Simulation summary

| Crystal | Symmetry | System | Theory | Result | measured |
|---|---|---|---|---|---|
| Eu$_2$(CN$_2$)Cl$_2$ | C2/m, No. 12 | - | DFT-PBE | net spin moment 2.0 μB/atom | - |
| La2Pt2CdH5 | P4/mbm | - | PET-MAD, harmonic (on a structure that the potential relaxed and DFT didn't) | MLIP-predicted lowest ω$_{opt}$(Γ) (< 0 if imaginary) -20 cm-1; highest zone-centre mode wavenumber from an ML force field neglecting LO/TO splitting 2015 cm-1; lowest vibrational wavenumber among modes that double the unit cell (machine-learned force field, negative when imaginary) -26 cm-1; largest imaginary phonon frequency from a machine-learning potential (given as negative, 0 if none) -26 cm-1; MLIP maximum phonon frequency 2015 cm-1 | - |
| Mn$_7$Rh$_3$ | Amm2, No. 38 | - | DFT (r2SCAN) | volume 14 Å3/atom | - |
| K$_3$Al$_3$S$_4$I$_4$ | C2, No. 5 | - | DFT-PBE | mass density 2.19 g/cm^3; energy above the lowest-energy combination of other phases 65 meV per atom; cohesive energy 3.33 eV atom⁻¹ | - |
| NaVF$_3$ | R3c, No. 161 | - | DFT (r2SCAN) | calculated band gap E$_g$ 1.9 eV | - |
| BaFe$_3$O$_6$ | Cmcm, No. 63 | - | r²SCAN+rVV10 | mass density 4.69 g/cm^3; energy above the lowest-energy combination of other phases 142 meV per atom; cohesive energy 5.30 eV atom⁻¹ | - |
| HfMoO$_4$(TeO$_3$) | P2$_1$/m, No. 11 | - | hybrid DFT (HSE06) | calculated band gap E$_g$ 5.1 eV | - |
| YOCl (yttrium oxychloride) | Pmmn, No. 59 | - | HSE06+D3 | formation energy from the elements -3.3 eV atom⁻¹ | YOCl (P4/nmm): formation enthalpy -1005 kJ/mol (powder, 298 K, solution calorimetry in 4 N HCl) |
| TlPb2SbTe4 | R3m | - | hybrid DFT (HSE06) | calculated smallest direct band-gap energy E$_g$,dir 0.49 eV | - |
| chalcopyrite CuAlS2 | I-42d | - | an optimally tuned hybrid (PBE-based) | SR exact-exchange weight from optimal tuning 25.9 %; spread of the Wannier function used for tuning 2.93 Å² | - |
| Li2Rh2Be15 | R-3m | - | DFT-PBE | bulk modulus 98 GPa | - |
| KZnCrO$_3$ | R3m, No. 160 | - | hybrid DFT (HSE06) | calculated smallest direct band-gap energy E$_g$,dir 4.34 eV | - |
| Li2BaEuSb2 | P-3m1 | - | DFT (r2SCAN) | mass density 5.19 g/cm^3; energy above the lowest-energy combination of other phases 4 meV per atom; cohesive energy 3.21 eV atom⁻¹; N(E$_F$) 0.08 per eV per atom | - |
| LuZrCo4B4 | P4/mmm | - | DFT (r2SCAN) | modulus of rigidity 143 GPa; E 339 GPa | - |
| BaAg(CN)$_3$ | P4/nmm, No. 129 | - | hybrid DFT (HSE06) | calculated smallest direct band-gap energy E$_g$,dir 3.65 eV | - |
| TlHgO | C2/m, No. 12 | - | r²SCAN+rVV10 | formation energy from the elements -0.5 eV atom⁻¹ | - |
| BaMn$_2$Bi$_2$ | I4/mmm, No. 139 | - | DFT (r2SCAN) | mass density 7.36 g/cm^3; energy above the lowest-energy combination of other phases -20 meV per atom; cohesive energy 3.16 eV atom⁻¹ | - |
| hexagonal sodium phosphide | P6$_3$/mmc, No. 194 | - | LAK | volume 22 Å3/atom | volume 23.32 Å³/atom (165 K, diffraction) |
| LiYb2Cl5 | C2/c | - | hybrid DFT (HSE06) | calculated smallest direct band-gap energy E$_g$,dir 3.79 eV | - |
| CsMnCl$_4$ | P4/mbm, No. 127 | double counting: following, kelvin: 600 | PBEsol+DMFT at 600 K, paramagnetic | charge gap of the paramagnetic DMFT solution 0.5 eV; largest PM-state long-lived site magnetic moment along one axis calculated with DMFT 4.1 μB; largest unscreened (instantaneous) local moment along one axis within DMFT 4.16 μB | - |
| Ti$_2$SF | P6$_3$/mmc, No. 194 | - | DFT-PBE | net spin moment 0.0 μB/atom | - |
| Co$_2$GaGe$_2$ | P-3m1, No. 164 | - | DFT (r2SCAN) | net spin moment 0.0 μB/atom | - |
| Ti$_3$Ni | Pm-3n, No. 223 | - | DFT (r2SCAN) | volume 15 Å3/atom | - |
| Na2CdSe2 | I-42d | - | hybrid DFT (HSE06) | calculated band gap E$_g$ 2.2 eV | - |
| CdBeTe$_2$ | I-42d, No. 122 | - | DFT (r2SCAN) | formation energy from the elements -0.5 eV atom⁻¹ | - |
| Na$_2$CaSnS$_4$ | I-42m, No. 121 | - | DFT (r2SCAN) | mass density 3.08 g/cm^3; energy above the lowest-energy combination of other phases 91 meV per atom; cohesive energy 3.71 eV atom⁻¹ | - |
| EuTiO$_3$Cl | C2/m, No. 12 | - | DFT (r2SCAN) | formation energy from the elements -3.1 eV atom⁻¹ | - |
| ZrSeS | P-3m1, No. 164 | - | hybrid DFT (HSE06) | calculated smallest direct band-gap energy E$_g$,dir 1.45 eV | - |
| FeCrS$_3$ | Pnma, No. 62 | - | DFT (r2SCAN) | mass density 3.67 g/cm^3; energy above the lowest-energy combination of other phases 69 meV per atom; cohesive energy 4.14 eV atom⁻¹ | - |
| AgAl$_3$Te$_5$ | P1, No. 1 | - | hybrid DFT (HSE06) | volume 31 Å3/atom | - |
| La$_4$As$_3$ | I-43d, No. 220 | element: H | DFT (r2SCAN) | average binding energy of interstitial H 0.67 eV atom⁻¹; relative volume change on filling with hydrogen 3.0 %; moles of H atoms taken up per mole of host formula units 1; energy above the convex hull of competing phases when fully loaded with hydrogen 90 meV per atom | - |
| YbNi$_3$Si$_2$ | P6/mmm, No. 191 | - | DFT-PBE | calculated band gap E$_g$ 0.0 eV | - |